First-principles data

[HSE06+D3(BJ)] monoclinic C2CuN2S2 [P21/c, #14] (remark: without LO-TO splitting): highest-frequency Γ mode without LO–TO splitting = 2242 1/cm
[HSE] L12 VRh3, -1.5% uniaxial strain along [111]: calculated band gap = 0.0 eV
[MS-PBEl] Ti2Ir3Al [P4/mmm]: cell volume per atom = 14 Å³/atom
[MACE-MPA-0 (machine-learned potential)] triclinic Sn3Pb5O12 [P1, #1]: E_f = -1.4 eV/atom
[PET-OMat-S+D3(BJ) (machine-learned potential)] tetragonal Al5AsSb4 [I-4, #82], at 1.5 GPa: average κL at 300 K = 27.82 W m⁻¹ K⁻¹, κL perpendicular to c at 300 K = 28.34 W m⁻¹ K⁻¹, c-axis lattice thermal conductivity at 300 K = 26.78 W m⁻¹ K⁻¹, average κL at 300 K (isotopically pure) = 28.26 W m⁻¹ K⁻¹
[DD-r²SCANH+SOC] GaAlB3N5 [R3m], at 5 GPa: calculated min. direct gap = 5.599 eV
[GGA-PBEsol] cubic V3Cr [Fm-3m, #225]: cell volume per atom = 12 Å³/atom
[r²SCAN] monoclinic LuAlTa2O8 [P2/m, #10]: density = 8.336 g/cc, mean nearest-neighbor separation = 1.966 angstrom, lattice parameter a = 4.667 angstrom, b = 3.101 angstrom, c-axis lattice parameter = 9.523 angstrom, conventional unit cell angle β = 90.80 deg
[HSE] tetragonal NaIF [I4/mmm, #139]: density = 3.812 g/cc, mean nearest-neighbor separation = 2.334 angstrom, lattice parameter a = 3.836 angstrom, c-axis lattice parameter = 20.00 angstrom, mean bond length between the Na site and its 5 nearest neighbours = 2.610 angstrom
[r²SCAN] orthorhombic TaTiSi [Cmcm, #63]: density = 9.014 g/cc, mean nearest-neighbor separation = 2.568 angstrom, lattice parameter a = 3.854 angstrom, b = 9.179 angstrom, c-axis lattice parameter = 5.351 angstrom, mean bond length between the Ti site and its 6 nearest neighbours = 2.595 angstrom
[DFT-LDA] rhombohedral Al4BP5 [R3m, #160]: E_f = -0.4 eV/atom
[r²SCAN] SrTiPt2In [I-4m2]: electronic density of states near the Fermi level (within about 0.2 eV) = 0.963 states/eV per atom
[RPA@r²SCAN] cubic LiZrRuSb [F-43m, #216]: E_f = -0.7 eV/atom
[HSE] Ta2RuAl3 [R-3m] (remark: without LO-TO splitting): highest-frequency Γ mode without LO–TO splitting = 541 1/cm
[r²SCAN] tetragonal Zr2LiAu [P4/mmm, #123], on the lattice of Zr2PdAu: electronic density of states near the Fermi level (within about 0.2 eV) = 0.986 states/eV per atom, average Fermi velocity = 3.788 10⁵ m/s
[r²SCAN] hexagonal LiCaP [P-6m2, #187]: density = 2.168 g/cc, mean nearest-neighbor separation = 2.638 angstrom, lattice parameter a = 4.151 angstrom, c-axis lattice parameter = 4.003 angstrom, mean bond length between the Ca site and its 12 nearest neighbours = 3.122 angstrom
[r²SCAN] HfSnGe2O8 [I-4]: density = 7.634 g/cc, mean nearest-neighbor separation = 1.829 angstrom, lattice parameter a = 4.831 angstrom, c-axis lattice parameter = 10.63 angstrom, mean bond length between the Sn site and its 8 nearest neighbours = 2.198 angstrom
[SevenNet-l3i5 (machine-learned potential)] epsilon-Cu3Sn [Pmmn], -0.8% biaxial strain in the (001) plane: cell volume per atom = 14 Å³/atom; vs experimental value: unstrained Cu3Sn (Pmmn): volume = 14.05 Å³/atom (diffraction)
[r²SCAN] monoclinic KNaTl2I4 [P2/m, #10], +1.5% uniaxial strain along [100]: longest Na bond length in the first coordination shell = 3.357 angstrom, mean transverse strain ε_trans = -0.522 %
[HSE] beta-CuCNS [P63mc, #186] (remark: doubtful: it includes the strain energy of another functional's geometry): E_f = 0.1 eV/atom
[rVV10] N [C2/c]: lattice parameter a = 6.201 angstrom, b = 3.960 angstrom, c-axis lattice parameter = 6.918 angstrom, density = 1.169 g/cc, mean nearest-neighbor separation = 1.104 angstrom, conventional unit cell angle β = 110.5 deg; vs experimental value: N2 (solid): density = 1 g/cm³ (25 K, solid nitrogen, rounded value)
[GGA-PBEsol] AlB2-type ScB2 [P6/mmm, #191] (remark: without LO-TO splitting): highest-frequency Γ mode without LO–TO splitting = 768 1/cm
[r²SCAN] tetragonal AgPt2Zn [I-4m2, #119]: (ρλ)_ab = 14.14 10⁻¹⁶ Ω m², ρλ along the c-axis = 8.098 10⁻¹⁶ Ω m²
[GGA-PBEsol] Zr2Ru3In [P4/mmm], on the lattice of Ta2Ru3In: phonon contribution to the basal-plane electrical resistivity at 300 K = 7.107 μΩ cm, phonon-limited electrical resistivity ρc at 300 K = 7.088 μΩ cm, total EPC strength λ = 0.161, electron MFP at 300 K = 22.97 nm